Calculated properties

formula & space group & method & remark & result & measured \\
\hline
DySnO3Cl & C2/m & hybrid DFT (HSE06) & 4f levels left out & calculated minimum direct energy gap 5.00 eV & - \\
CdMn$_{2}$SnO$_{6}$ & #146 & hybrid DFT (HSE06) & - & calculated minimum direct energy gap 1.56 eV; calculated band gap including spin-orbit coupling 1.33 eV & - \\
BiAlB2O6 & C2 & HSEsol & - & calculated minimum direct energy gap 5.99 eV; calculated band gap including spin-orbit coupling 5.25 eV; ρ 4.28 g/cm^3; energy relative to competing phases 52 meV atom⁻¹ & - \\
LiTaTeO$_{6}$ & #163 & hybrid DFT (HSE06) & - & calculated minimum direct energy gap 4.15 eV; calculated band gap including spin-orbit coupling 4.02 eV & - \\
Si2BP & I-42d & hybrid DFT (HSE06) & - & calculated minimum direct energy gap 0.94 eV & - \\
Ca$_{11}$Al$_{14}$O$_{32}$ & #5 & hybrid DFT (HSE06) & - & calculated minimum direct energy gap 4.92 eV; ρ 2.56 g/cm^3; energy relative to competing phases -4 meV atom⁻¹ & - \\
SrCu2GeSe4 & Ama2 & hybrid DFT (HSE06) & - & calculated minimum direct energy gap 1.85 eV & - \\
AgHgSbSe$_{2}$ & #11 & hybrid DFT (HSE06) & - & calculated minimum direct energy gap 0.74 eV & - \\
antifluorite lithium telluride & - & hybrid DFT (HSE06) & - & calculated minimum direct energy gap 3.99 eV; calculated band gap including spin-orbit coupling 2.91 eV & - \\
Ag$_{2}$HfF$_{7}$ & #63 & hybrid DFT (HSE06) & - & calculated minimum direct energy gap 2.56 eV; calculated band gap including spin-orbit coupling 2.51 eV & - \\
ZnAlPSe & #160 & hybrid DFT (HSE06) & - & calculated minimum direct energy gap 3.12 eV & - \\
ThTi2O6 & C2/m & hybrid DFT (HSE06) & - & calculated minimum direct energy gap 4.95 eV & - \\
sodium hexafluorochromate(III) & #14 & hybrid DFT (HSE06) & - & calculated minimum direct energy gap 6.01 eV & - \\
rhombohedral sodium niobate & #161 & r2SCANh & - & calculated minimum direct energy gap 4.19 eV; calculated band gap including spin-orbit coupling 4.16 eV; ρ 4.58 g/cm^3; energy relative to competing phases -51 meV atom⁻¹ & NaNbO3 (Pbcm): smallest direct gap 4.45 eV (295 K, spectroscopic ellipsometry), density 4.57 g/cm³ (theoretical (X-ray) density); NaNbO3 (perovskite, Pbcm): band gap 3.3 eV \\
cobaltite (cobalt sulfarsenide) & - & hybrid DFT (HSE06) & - & calculated minimum direct energy gap 2.13 eV & - \\